Computed values

Cs₂MoBr₆ [No. 139] was studied in time-dependent LDA, where its main EELS peak energy (TDDFT) equals 20.0 eV.
Sr₃W₂O₉ [No. 167] was studied in r2SCAN meta-GGA, where its high-frequency dielectric constant equals 3.84, its lowest Γ-point optical vibrational wavenumber equals -106 cm^-1 and its highest optical phonon frequency for q → 0 including the nonanalytic term equals 881 cm^-1.
Cs₃Nb₂Cl₁₅ [No. 2] (temperature: 300, bands: hse06, carriers: holes, doping: 19) was studied in strained cells' stresses (r2SCAN+rVV10), where its P-wave modulus M as provided to AMSET equals 21 GPa.
Within r2SCAN+rVV10, Zn₂AlSbTe₂ [No. 44] is found to have a formation energy of -0.42 eV per atom.
BaAg₃Sb₂ [No. 12] was studied in r2SCAN meta-GGA, where its density equals 7.46 g/cm^3, its cohesive energy per atom equals 3.02 eV per atom and its density of states at the Fermi level equals 0.499 per eV per atom.
LiAgHgI₄ [No. 82] was studied in DD-r2SCANH with spin-orbit coupling, where its computed energy band gap equals 3.02 eV.
Ca₂Pt₃Si [No. 166] was studied in r2SCAN meta-GGA, where its volume equals 17.9 Å³ per atom.
Within HSE06 hybrid DFT, RbNa2Ag3Sb2 [R-3m] is found to have a computed smallest valence-to-conduction band separation at the same k-point of 0.98 eV.
Hg₃OCl [No. 2] was studied in r2SCAN+rVV10, where its volume equals 23.9 Å³ per atom. When Hg3OCl (C2/c) is measured, the volume is 22.50 Å³/atom (diffraction).
LaBi₃O₄S₂ [No. 38] was studied in DFT (PBEsol), where its formation energy equals -1.56 eV per atom.
Within HSE06 hybrid DFT, BeNiF₆ [No. 148] is found to have a computed energy band gap of 3.75 eV.
Within r2SCAN meta-GGA, Ba₂Pt [No. 166] is found to have a volume of 46.0 Å³ per atom.
Within r2SCAN meta-GGA, Ca₂HgN [No. 63] is found to have a density of 5.73 g/cm^3, a decomposition energy ΔEd (compound minus competing phases) of -29 meV per atom, a cohesive energy per atom of 3.18 eV per atom and a density of states at the Fermi level of 0.41 per eV per atom.
Within r2SCAN meta-GGA, Mg₂HgCd [No. 25] is found to have a formation energy of -0.16 eV per atom.
Zr₂B₂C [No. 194] was studied in r2SCAN meta-GGA, where its computed energy band gap equals 0.00 eV.
Within r2SCAN meta-GGA, BiTi₂NS₂ [No. 166] is found to have a volume of 16.9 Å³ per atom.
Cs2MgH4 [I4/mmm] was studied in r2SCAN+rVV10, where its max. Brillouin FOM (n⁷p²/ρv) equals 224.9 10⁻⁹ m² s/kg, its pressure coefficient of the mean refractive index equals 27.52 10⁻³ per GPa, its max. stress optical coefficient (SOC) equals 8.1 per TPa and its max. AOFM for longitudinal acoustic waves equals 19.23 10⁻¹⁵ s³/kg.
Li₃Ni₂Cu₃ [No. 189] was studied in PET-OMat, quasi-harmonic to first order (on a structure that the potential relaxed and DFT didn't), where its direction-averaged linear CTE at 300 K (MLIP) equals 18.3 ppm/K, its Grüneisen γ (300 K, ML potential) equals 1.38, its linear thermal expansion coefficient along the a axis at 300 K from a machine-learning potential equals 17.9 ppm/K, its αb (300 K, MLIP) equals 17.9 ppm/K and its MLIP-predicted c-axis CTE at 300 K equals 19.1 ppm/K.
RbScTe₂ [No. 166] was studied in r2SCAN+rVV10, where its formation energy equals -1.47 eV per atom.
Ba2OTe [I-42d] was studied in r2SCANh, where its formation energy equals -2.38 eV per atom.
HgTaS₂ [No. 57] was studied in r2SCAN+rVV10, where its optical transmission window width above the lowest-energy plasmon equals 0.00 eV, its width of the photon-energy range with indefinite permittivity equals 0.85 eV, its chroma equals 3, its L* equals 59, its CIE a* equals 2 and its CIELAB yellow-blue coordinate b* equals -3.
Zn(IO₃)Cl [No. 146] was studied in HSE06 hybrid DFT, where its computed smallest valence-to-conduction band separation at the same k-point equals 5.58 eV.
KHg₂InO₄ [No. 12] was studied in r2SCAN meta-GGA, where its volume equals 18.3 Å³ per atom.
Ba₃GeO [No. 167] was studied in r2SCAN meta-GGA, where its computed energy band gap equals 0.30 eV. Experimentally, Ba3GeO (orthorhombic inverse perovskite, Pnma) has a band gap of 0.58 eV (ceramic, 300 K, diffuse reflectance).